B2 NiAl (Pm-3m)
functional: PBEsol
density of states within about 0.2 eV of the Fermi energy: 0.409 states/eV per atom
average electron speed at the Fermi level: 7.424 10⁵ m/s
Voigt–Reuss–Hill shear modulus: 78.11 GPa
isotropic Young's modulus in the Voigt–Reuss–Hill (VRH) scheme: 203.8 GPa
elastic stiffness constant C11: 222.6 GPa
elastic stiffness constant C12: 149.4 GPa
measured: shear modulus = 71.5 GPa (polycrystal, 295 K), Young's modulus = 188 GPa (B2, polycrystal, 298 K, stoichiometric), C11 = 211.5 GPa (single crystal), C12 = 143 GPa (B2, single crystal, 298 K)

C54 TiSi2 (Fddd), +2% biaxial strain in (001), no Poisson relaxation
functional: r2SCAN
density of states within about 0.2 eV of the Fermi energy: 0.346 states/eV per atom
unscreened plasma energy averaged over polarisation directions: 5.151 eV
direction-averaged ρλ: 12.85 10⁻¹⁶ Ω m²
strain-induced change in total energy: 11.70 meV per atom
avg. in-plane stress (+ = tension): 6.374 GPa
measured: unstrained TiSi2 (Fddd): plasma energy = 4.2 eV (optical)

tetragonal TiGa3 (P4/mmm), in the unit cell of TiAl3
functional: PBE
density of states within about 0.2 eV of the Fermi energy: 0.657 states/eV per atom
average electron speed at the Fermi level: 4.548 10⁵ m/s

TaNbCN (P3m1), on the lattice of TaMoCN
functional: PBEsol
density of states within about 0.2 eV of the Fermi energy: 0.472 states/eV per atom
average electron speed at the Fermi level: 4.406 10⁵ m/s
unscreened plasma energy averaged over polarisation directions: 5.320 eV
ħω_p,ab: 5.843 eV
ω_p ∥ c: 4.077 eV
direction-averaged ρλ: 8.938 10⁻¹⁶ Ω m²

NiCu3 (Pm-3m), on the lattice of PtCu3
functional: r2SCAN
remark: doubtful
density of states within about 0.2 eV of the Fermi energy: 0.560 states/eV per atom
average electron speed at the Fermi level: 4.097 10⁵ m/s

TiP-type ZrAs, biaxially strained by +2.4% in the (0001) plane
functional: PBEsol
density of states within about 0.2 eV of the Fermi energy: 0.337 states/eV per atom
strain-induced change in total energy: 12.59 meV per atom
avg. in-plane stress (+ = tension): 4.118 GPa

CsCl-type LiAg (Pm-3m)
functional: PBEsol
density of states within about 0.2 eV of the Fermi energy: 0.292 states/eV per atom
Voigt–Reuss–Hill shear modulus: 14.83 GPa
isotropic Young's modulus in the Voigt–Reuss–Hill (VRH) scheme: 40.50 GPa
elastic stiffness constant C11: 54.42 GPa
elastic stiffness constant C12: 47.98 GPa
elastic stiffness constant C44: 35.47 GPa

cubic Ir2Sb (Fm-3m)
functional: PBE
density of states within about 0.2 eV of the Fermi energy: 0.342 states/eV per atom
average electron speed at the Fermi level: 9.538 10⁵ m/s
Voigt–Reuss–Hill shear modulus: 62.69 GPa
isotropic Young's modulus in the Voigt–Reuss–Hill (VRH) scheme: 170.1 GPa
elastic stiffness constant C11: 293.4 GPa
elastic stiffness constant C12: 150.8 GPa

trigonal SrZn2Sb2 (P-3m1), biaxially strained by +1.5% in the (0001) plane
functional: PBE
remark: doubtful
density of states within about 0.2 eV of the Fermi energy: 0.057 states/eV per atom

ZrNb2C3 (P-3m1), on the lattice of TaNb2C3
functional: r2SCAN
density of states within about 0.2 eV of the Fermi energy: 0.283 states/eV per atom
unscreened plasma energy averaged over polarisation directions: 5.713 eV
ħω_p,ab: 5.834 eV
ω_p ∥ c: 5.462 eV
direction-averaged ρλ: 11.26 10⁻¹⁶ Ω m²
ab-plane ρ × λ: 10.85 10⁻¹⁶ Ω m²

cubic ZrLi (Pm-3m)
functional: PBEsol
density of states within about 0.2 eV of the Fermi energy: 1.016 states/eV per atom
average electron speed at the Fermi level: 3.301 10⁵ m/s
unscreened plasma energy averaged over polarisation directions: 4.355 eV
direction-averaged ρλ: 10.02 10⁻¹⁶ Ω m²

Ta2Si (I4/mcm)
functional: PBEsol
density of states within about 0.2 eV of the Fermi energy: 0.556 states/eV per atom
unscreened plasma energy averaged over polarisation directions: 3.371 eV
ħω_p,ab: 3.089 eV
ω_p ∥ c: 3.873 eV
direction-averaged ρλ: 18.33 10⁻¹⁶ Ω m²
ab-plane ρ × λ: 19.85 10⁻¹⁶ Ω m²